First-principles data

In experiments on CuO (monoclinic, C2/c), the formation enthalpy is -157.3 kJ/mol. With PBE, we obtain for copper monoxide (CuO) (P4₂/mmc) an enthalpy of formation of -0.57 eV per atom.
With PBEsol, we obtain for the neutral arsenic vacancy (V_As) in a sheet of GeAsSe (24-atom host supercell) (remark: doubtful) a work function of 4.63 eV.
With MACE-MPA-0 (machine-learned potential), we obtain for WGeSi (Cmcm) an enthalpy of formation of -0.13 eV per atom.
Calculations on a germanium substitutional on aluminum (Ge_Al) (next to 3 As and 1 P) in Al₂PAs (P3m1) (1 in every 18 substituted) with PBE yield an a of 3.976 angstrom, a unit-cell parameter c of 6.515 angstrom, an avg. dopant–NN distance (4 neighbors) of 2.502 angstrom and a relative change in mean atomic volume of 0.404 %.
Calculations on the RhCuF₈ (100) surface (Imm2) (d_slab = 6.2 Å) with PBEsol (remark: doubtful: it includes the strain energy of another functional's geometry) yield a surface formation energy of 0.92 J/m².
With PBEsol, we obtain for the GaAlAs₂ (010) surface (Cm) (d_slab = 4.0 Å) a theoretical E_g of 1.68 eV.
With PBEsol, we obtain for the LaAuGe (112̄0) surface (P6₃mc) (d_slab = 6.7 Å) a theoretical E_g of 0.00 eV.
With PBEsol, we obtain for the MgCdZn₂O₄ (010) surface (Amm2) (d_slab = 3.9 Å) a surface formation energy of 2.64 J/m².
With PBEsol, we obtain for the TiWCr₂C₂ (110) surface (P4mm) (d_slab = 6.4 Å) (remark: doubtful) a mean density of states in a window of roughly ±0.2 eV centred on E_F of 0.710 states/eV per atom.
Calculations on the MnCoSn₂ (110) surface (Fm3̄m) (d_slab = 8.9 Å) with PBEsol (remark: not the ground state) yield a total magnetic moment per atom of 1.01 μB per atom.
Calculations on a neutral O interstitial in HfSnSSe3 (P3m1) (24-atom cell, from the pure elements) with SevenNet-0+D3(BJ) (machine-learned potential) yield an energy of formation of -1.62 eV.
Experiment gives TiO2 (P42/mnm) an ionisation energy of 7.36 eV (single crystal, (001) face, photoelectron spectroscopy). Calculations on the (001) surface of titanium(IV) oxide(B) (d_slab = 12.7 Å) with PBE yield a valence band maximum below the vacuum level of 6.91 eV.
With PBEsol, we obtain for the Zr₂CN (110) surface (P4/mmm) (d_slab = 6.9 Å) (remark: doubtful) a mean density of states in a window of roughly ±0.2 eV centred on E_F of 0.285 states/eV per atom.
Calculations on InGaSe₂ (Cm) with LDA yield a theoretical E_g of 0.30 eV.
Calculations on ZnCd₃Te₄ (P4̄3m) with WC (remark: doubtful: it includes the strain energy of another functional's geometry) yield an enthalpy of formation of -0.37 eV per atom.
With HSE06@PBE, we obtain for a thin (112̄0)-oriented layer of GaAlN₂ (around 8 Å in thickness) an electron affinity χ of 3.16 eV.
Calculations on FePdNi₂ (I4/mmm) with EAM (force field) yield a K_0 of 148 GPa.
With MACE-MPA-0 (machine-learned potential), we obtain for K2Li8TaNbO10 (P1) a Hill-averaged shear modulus G_H of 39.24 GPa, a Young's modulus (Voigt–Reuss–Hill average) of 97.71 GPa, a highest Γ-point phonon frequency of the simulation cell of 773.0 cm^-1, a mixing energy relative to KLi₄NbO₅ and KLi₄TaO₅ in the P1̄ structure of -0.365 meV/atom, a Poisson's ratio (Voigt–Reuss–Hill average) of 0.245 and an isotropic aggregate V_P of 5.585 km s⁻¹.
With PBEsol, we obtain for the Hg₂SeTe (112̄0) surface (P3m1) (d_slab = 6.7 Å) a mean nearest-neighbour distance of 2.648 angstrom, a z_max − z_min of the slab's atomic positions of 4.969 angstrom and a shortest interatomic distance of 2.585 angstrom.
With PET-OMat-S (machine-learned potential), we obtain for a 2D sheet of W₃Te₄S₂ a highest Γ-point phonon frequency of the simulation cell of 382.6 cm^-1.
When the (110) surface of W (Im-3m) is measured, the work function is 5.26 eV ((110) face, microstructure of 110 faces, surface ionization of sodium). With PBEsol, we obtain for the (110) surface of W (Im-3m) (20.1 Å film) a work function of 4.87 eV.
With LDA, we obtain for a (001) film of BaPtSi (about 10 Å thick (on the ordered crystal's own axes), with Ag for the outermost Pt) a theoretical E_g of 0.00 eV.
Calculations on a 2D sheet of Mo₂S₃Se (Pm) (2-layer-thick film) with HSE06@PBE (remark: doubtful) yield a valence band maximum below the vacuum level of 5.51 eV.
Calculations on the (110) surface of indium mononitride (InN) (F4̄3m) (d_slab = 5.3 Å) with PBEsol yield a mean nearest-neighbour distance of 2.088 angstrom, a z_max − z_min of the slab's atomic positions of 3.647 angstrom and a shortest interatomic distance of 2.060 angstrom.
With PBEsol, we obtain for the δ-caesium lead iodide (010) surface (Pnma) (d_slab = 4.8 Å) a surface formation energy of 0.13 J/m².
Calculations on a 2D sheet of Ga₂TeSe (R3m) (1 monolayer) with rev-vdW-DF2 (remark: doubtful) yield a valence band maximum below the vacuum level of 5.28 eV.
Calculations on HfTaTiRuO8 (P-1) with PBEsol yield an enthalpy of formation of -2.67 eV per atom.
Calculations on a 2D sheet of zirconium(IV) molybdate (ZrMo₂O₈) (P3̄m1) (2-layer-thick film) with PBE+D3(BJ) yield a theoretical minimum direct energy gap of 3.291 eV.
With PET-OMAD-S (machine-learned potential), we obtain for In3P2As (I-4m2) a Hill-averaged shear modulus G_H of 29.10 GPa, a Young's modulus (Voigt–Reuss–Hill average) of 75.41 GPa, a C11 of 107.6 GPa, a C12 of 28.36 GPa, a C13 of 48.96 GPa and a C33 of 85.55 GPa.
With LDA, we obtain for the ScB₂N₃ (100) surface (C2/m) (d_slab = 15.9 Å) a work function of 4.78 eV.
Calculations on CoNiCu (Imm2) with MACE-MPA-0 (machine-learned potential) yield a V/N of 11.3 Å^3/atom.
With PBE, we obtain for Ti₂Nb₃N₅ (P6̄m2) a mean density of states in a window of roughly ±0.4 eV centred on E_F of 0.439 states/eV per atom.